First-principles data

According to PBEsol, Co2Ni2Cu in R3m, rhombohedral ((0001)-plane biaxial strain: +1.5%, cell clamped out of plane) has a magnetic moment of 0.86 μB/atom.
At the PBEsol level, CuGeSeTe in P4/mmm (remark: without LO-TO splitting) shows a highest zone-center phonon of 149 cm-1.
According to LDA, CuGaF2Cl2 in P4mm, tetragonal has a formation energy of -1.38 eV/atom.
According to PBEsol, CuCoAl2 in Fm-3m, cubic has a lowest optical phonon at the zone centre (negative if imaginary) of 159.1 cm⁻¹.
According to PBE, LiF in Fm-3m (+1% uniaxial strain along [001], other dimensions held) has a mean distance to the nearest neighbour of 2.030 Å, a shortest distance from Li to its first shell of neighbours of 2.030 Å and a longest distance from Li to its first shell of neighbours of 2.050 Å.
According to WC+SOC, ThTc2Si2 in I4/mmm, tetragonal ((001) plane strained biaxially by -1.6%) has a density of states within about 0.2 eV of the Fermi level of 0.968 states/eV per atom.
According to SevenNet-0 (machine-learned potential), AlBNSb in R3m, rhombohedral has a volume of 14.1 Å³/atom.
According to PBE, InGa3AlP5 in Cm, monoclinic (in the InGa3AlAs5 lattice) has a mean distance to the nearest neighbour of 2.495 Å and a mean distance from the P site to its 4 nearest neighbours of 2.528 Å.
According to MEAM (force field), MnFeNi2 in Imm2, orthorhombic ((001) plane strained biaxially by +1%) has an energy relative to the unstrained cell of 1.449 meV/atom and a mean in-plane stress, positive in tension of 1.961 GPa.
At the PBE level, Zn3SnTe4 in P4/mmm, tetragonal shows a density of states within about 0.2 eV of the Fermi level of 0.329 states/eV per atom.
At the LDA level, PdNiGe2 in P2_1/m, monoclinic ((001) plane strained biaxially by -3%) shows a density of states within about 0.2 eV of the Fermi level of 0.357 states/eV per atom, an energy relative to the unstrained cell of 17.89 meV/atom and a mean in-plane stress, positive in tension of -6.540 GPa.
According to PBE+U, CsMnF5 in Pmc21 has a volume of 18.4 Å³/atom.
At the r2SCAN level, ordered AlP0.6As0.4 in I-4m2, tetragonal ((110) plane strained biaxially by -1.5%) shows an energy relative to the unstrained cell of 4.068 meV/atom and a mean in-plane stress, positive in tension of -2.058 GPa.
According to PET-OMat-S (machine-learned potential), PtNiSi2 in Pmc21 (-1% biaxial strain in the (010) plane) has a volume of 13.6 Å³/atom.
According to r2SCAN, KSrNbBiO6 in F-43m, cubic has a volume of 14.5 Å³/atom.
At the SevenNet-0 (machine-learned potential) level, In2Cd3SnO8 in Cm shows a shear modulus (Hill average) of 25.01 GPa, a Young's modulus (Hill average) of 69.36 GPa, a Poisson's ratio (Hill average) of 0.387, a longitudinal speed of sound in a polycrystal of 4.574 km/s, a transverse speed of sound in a polycrystal of 1.966 km/s and an elastic Debye temperature of 268.7 K.
According to rev-vdW-DF2, WSn2S3Se3 in P3m1, trigonal has a volume of 22.8 Å³/atom.
At the PBEsol level, Mo3Ru6Co in P3m1 shows a density of states within about 0.2 eV of the Fermi level of 0.976 states/eV per atom, a spin polarisation near the Fermi level of -0.28 % and a largest spin moment on one atom of 1.311 μB.
According to r2SCAN, L12 NbZn3 has a density of states within about 0.2 eV of the Fermi level of 0.328 states/eV per atom, a mean Fermi velocity of 5.757 10⁵ m/s, a shear modulus (Hill average) of 80.60 GPa, a Young's modulus (Hill average) of 202.1 GPa, an elastic constant C11 of 216.1 GPa and an elastic constant C12 of 96.82 GPa.
At the HSE06@PBE level, GaB5N4P2 in Amm2, orthorhombic shows a computed smallest direct gap of 1.524 eV.
According to PBEsol, tetragonal HfO2 ((001) plane strained biaxially by +1.5%) has a volume of 11.1 Å³/atom. As measured, unstrained HfO2 (P21/c) has a volume of 11.53 Å³/atom (diffraction).
At the HSE06@PBE level, AlNbO4 in Cmmm (+1% uniaxial strain along [001]) shows a computed smallest direct gap of 3.508 eV.
At the PBE level, InGaPSb in P3m1, trigonal shows a shear modulus (Hill average) of 28.98 GPa, a Young's modulus (Hill average) of 73.11 GPa, an elastic constant C11 of 94.23 GPa, an elastic constant C12 of 34.77 GPa, an elastic constant C13 of 22.52 GPa and an elastic constant C33 of 111.5 GPa.
According to optB86b-vdW, ReAsF in P-6m2, hexagonal (under 0.5 GPa) has a computed band gap of 0.00 eV.